Simulation summary

MACE-MPA-0 (machine-learned potential) run on ordered Ge0.5Si0.5O2 (C2) finished: volume = 16.5 Å³ per atom
GFN1-xTB (tight binding) run on Pb6OTe5 (C2/m), +1.2% biaxial strain in the (001) plane finished: energy relative to the unstrained cell = 4.219 meV/atom, mean in-plane stress, positive in tension = 2.108 GPa
PET-MAD-S 1.6 (machine-learned potential) run on LaAg2In (Fm-3m), +3% biaxial strain in the (110) plane, other dimensions held finished: energy relative to the unstrained cell = 16.59 meV/atom, mean in-plane stress, positive in tension = 3.491 GPa
DFT (LDA) run on AgLi (P4/mmm) finished: bulk modulus = 59 GPa
DFT (LDA) run on MgCdZn2O4 (P4mm) finished: theoretical smallest direct gap = 2.033 eV
DFT (LDA) run on Mo3ReS8 (Imm2), +2% biaxial strain in the (001) plane, other dimensions held finished: theoretical band gap = 0.00 eV
DFT-r2SCAN run on IrPtNi2Si4 (Pm) finished: lattice constant a = 5.288 Å, lattice constant b = 3.481 Å, lattice constant c = 5.834 Å, density = 9.542 g/cm³, mean distance to the nearest neighbour = 2.349 Å, β of the conventional cell = 90.28 °
DFT-PBEsol run on Chevrel phase Mo6CaS8, +1.6% uniaxial strain along [0001], other dimensions held finished: mean distance to the nearest neighbour = 2.431 Å, shortest distance from Mo to its first shell of neighbours = 2.391 Å, longest distance from Mo to its first shell of neighbours = 2.755 Å
MACE-MPA-0 (machine-learned potential) run on ScYN2 (P4/mmm) finished: shear modulus (Hill average) = 142.6 GPa, Young's modulus (Hill average) = 339.8 GPa, elastic constant C11 = 374.9 GPa, elastic constant C12 = 79.06 GPa, elastic constant C13 = 94.12 GPa, elastic constant C33 = 368.5 GPa
DFT-PBE run on BaMgSe2 (R-3m) finished: lowest optical phonon at the zone centre (negative if imaginary) = 89.34 cm⁻¹, mean electronic relative permittivity = 6.404
r2SCAN0 run on MgCdTe2 (P3m1) finished: theoretical band gap = 3.15 eV
DFT (LDA) run on open-framework silicon (Si24) finished: shear modulus (Hill average) = 47.27 GPa, Young's modulus (Hill average) = 119.5 GPa, Poisson's ratio (Hill average) = 0.263, Vickers hardness (empirical estimate) = 7.138 GPa, longitudinal speed of sound in a polycrystal = 8.187 km/s; vs expt.: Si (Fd-3m): shear modulus 66.6 GPa (isotropic aggregate from single-crystal data), Young's modulus 161 GPa (polycrystal, approximate value), Vickers hardness 12 GPa, longitudinal speed of sound 8430 m/s; Si (diamond, Fd-3m): Poisson's ratio 0.22 (single crystal)